{"formula": "tetradymite-type Sb2SeTe2", "sg": "R-3m, No. 166", "case": "substitutional Ga on the Sb site, 1 out of 14", "xc": "r2SCAN+rVV10", "calculated widest gap near the Fermi level [eV]": 0.520, "calculated gap between filled and empty levels [eV]": 0.520, "experiment": "undoped Sb2SeTe2 (R-3m): band gap = 0.34 eV (296 K, optical transmission)"}
{"formula": "MgCoF4", "sg": "Cmmm, No. 65", "case": "substitutional O on the F site (next to 1 Co and 2 Mg), 6.25% O doping, +1% biaxial strain in the (001) plane ({001} in the parent tetragonal cell)", "xc": "HSE06", "remark": "doubtful", "calculated widest gap near the Fermi level [eV]": 2.522}
{"formula": "SrPo", "sg": "Fm-3m", "case": "Se substituting for Po, 1 in 16", "xc": "TM", "calculated widest gap near the Fermi level [eV]": 1.598, "calculated gap between filled and empty levels [eV]": 1.598}
{"formula": "Y2CuS2Te2O14", "sg": "P-1", "case": "Se substituting for S, 1 in 6", "xc": "HSE06", "remark": "doubtful", "calculated widest gap near the Fermi level [eV]": 4.114}
{"formula": "Pb6S4SeTe", "sg": "Cm, No. 8", "case": "neutral Te on the S site (site 2 of 4), supercell of 36 atoms", "xc": "HSE06", "calculated widest gap near the Fermi level [eV]": 1.284, "calculated gap between filled and empty levels [eV]": 1.284}
{"formula": "ScAlTa2O8", "sg": "P2/m, No. 10", "xc": "r2SCAN+D3(BJ)-ATM", "calculated widest gap near the Fermi level [eV]": 2.801, "calculated gap between filled and empty levels [eV]": 2.801}
{"formula": "LiNbO2", "sg": "P63/mmc, No. 194", "xc": "r2SCAN+rVV10", "calculated widest gap near the Fermi level [eV]": 1.849, "calculated gap between filled and empty levels [eV]": 1.849}
{"formula": "LuWO4Cl", "sg": "P-1, No. 2", "xc": "HSE06", "calculated widest gap near the Fermi level [eV]": 4.706, "calculated gap between filled and empty levels [eV]": 4.706}